Calculated properties

Task: estimate the DFT-LDA result for PbCdSe2 (Cm).
Answer: volume 25 Å³ per atom

Q: What does MACE-MPA-0 (machine-learned potential) give for monoclinic C6Hf2NbTa3 (Pm) ((001) biaxial strain, ε = -1%)?
A: The volume is 11 Å³ per atom.

Q: What does DFT (PBE) give for rhombohedral ordered NiGe0.25Si0.75 (R3) ((0001) biaxial strain, ε = -1%)?
A: The volume is 12 Å³ per atom.

Q: What does PET-OMAD-S (machine-learned potential) give for rhombohedral GaInO4Zn (R3m) ((0001) biaxial strain, ε = +0.8%)?
A: The volume is 12 Å³ per atom.

Task: estimate the DFT (PBE) result for Li2Pb2Mg2O5 (P-3m1).
Answer: volume 12 Å³ per atom

Task: estimate the DFT (PBEsol) result for GeSi4C (P3m1).
Answer: volume 17 Å³ per atom

Q: What does DFT (PBE) give for K2RuCl3Br3 (R3m) (+3% biaxial strain in the (0001) plane)?
A: The volume is 31 Å³ per atom.

Q: What does PET-MAD-S 1.6 (machine-learned potential) give for YInN2 (P4/mmm) (-1% uniaxial strain along [110])?
A: The volume is 14 Å³ per atom.

Q: What does DFT-LDA give for hexagonal GeNi6Si2 (P-6)?
A: The volume is 11 Å³ per atom.

Q: What does MACE-MPA-0 (machine-learned potential) give for Zr2HfSiO8 (I-4m2)?
A: The volume is 13 Å³ per atom.

Task: estimate the DFT (PBEsol) result for orthorhombic GeO6Si2 (C222) (-1% strain applied along the [100] axis).
Answer: volume 15 Å³ per atom

Task: estimate the DFT (PBEsol) result for orthorhombic NbO8RuW2 (Cmmm) (external pressure of 6 GPa).
Answer: volume 11 Å³ per atom

Task: estimate the DFT-LDA result for hexagonal NiSi (P6_3/mmc).
Answer: volume 14 Å³ per atom
Measurements on NiSi (Pnma) find a volume of 12.15 Å³/atom (diffraction).

Task: estimate the DFT (PBEsol) result for rhombohedral Li2O6SbTa (R3) ((11-20) biaxial strain, ε = +2.4%).
Answer: volume 11 Å³ per atom

Q: What does DFT (PBE) give for tetragonal Ni2P4V9 (P4/mbm)?
A: The volume is 13 Å³ per atom.

Task: estimate the DFT (PBEsol) result for tetragonal MoN2Ti (P4/mmm).
Answer: volume 10 Å³ per atom